Calculated properties

formula, symmetry, case, method, remark, ΔE_f [eV/atom], observed
Tl₂Ca₆O, Fm3̄m, -, AM05, doubtful: it includes the strain energy of another functional's geometry, -0.91, -
InAgAuCu, F4̄3m, -, BLYP, -, 0.03, -
PdCu4Mg3Zn, Fmm2, -, HSE06, doubtful: it includes the strain energy of another functional's geometry, -0.21, -
Au₃Mn, Pm3̄m, -, revTPSS, not the ground state, -0.03, -
Ga₂In₃Sb₅, P4/mmm, -, PBEsol, -, 0.08, -
ZnCd₂PbSe₄, Cm, -, MACE-MPA-0 (machine-learned potential), -, -0.56, -
NiCuCo₂Mo₄, Pmm2, -, r²SCAN+rVV10, doubtful: it includes the strain energy of another functional's geometry, 0.15, -
ReMoTiTe₆, P3m1, -, LAK, doubtful: it includes the strain energy of another functional's geometry, -0.19, -
Ga₂Cu₂STe₃, Pc, P1 order with 42% unlike pairs, PBEsol, -, -0.31, -
TiV₂Si₂C₅, P3m1, -, PBEsol, -, 0.04, -
Fe₂YS₆, P3̄1m, -, WC, doubtful: it includes the strain energy of another functional's geometry, -0.72, -
CsGeSbI₆, P3̄1m, -, r²SCAN, -, -0.76, -
Ga₄PbBaO₈, Pm, -, LAK, doubtful: it includes the strain energy of another functional's geometry, -2.27, -
MgCoIr2B, P4/mmm, -, PBEsol, -, -0.20, -
Bi2PS, R-3m, -, r²SCAN, -, 0.00, -
RhAgRb₂F₆, Fm3̄m, -, PET-MAD-S 1.6+D3(BJ) (machine-learned potential), -, -2.28, -
Al₃Rh₂, P3̄m1, -, LAK, -, -0.84, -
WMnP₂, P6₃/mmc, -, r²SCAN, doubtful, -0.52, -
GaInAg₂Pt₄, P4/mmm, -, PBEsol, -, -0.31, -
VPbS₃, Cmc2₁, -, OFR2, doubtful: it includes the strain energy of another functional's geometry, -0.76, -
Pt₂TaS₄Te₂, C2/m, -, PBEsol, -, -0.38, -
AlPt₂, P6₃/mmc, -, RPA@r²SCAN, -, -0.83, AlPt2 (Pmma): formation enthalpy = -264 kJ/mol (quoted from the de Boer 1988 and Pretorius 1991 compilations)
CrMo₅, C2/m, -, SCAN, doubtful: it includes the strain energy of another functional's geometry, 0.05, -
NbYS₄, I4₁/a, -, MACE-MPA-0+D3(BJ) (machine-learned potential), -, -1.33, -
AuAgK₂O₂, C2/m, -, PBEsol, -, -0.80, -
TiMo7, Cmmm, -, SevenNet-l3i5 (machine-learned potential), -, -0.04, -
AgTl₃H₄, Imm2, -, r²SCAN, -, 0.28, -
Ti5Mo3C2N2, C2, -, N12, doubtful: it includes the strain energy of another functional's geometry, -0.73, -
Rh4Sb4SeS3, R3, -, r²SCAN, -, -0.67, -
C₁₃H₁₀N₄O₅, C2, -, r²SCAN+D3(BJ), -, -0.18, -
In₆Sr₄O₁₂S, I4̄3m, -, PBEsol+D3(BJ), -, -1.88, -
NiCoFe₁₀, P1̄, -, PET-OMat-S (machine-learned potential), -, 0.00, -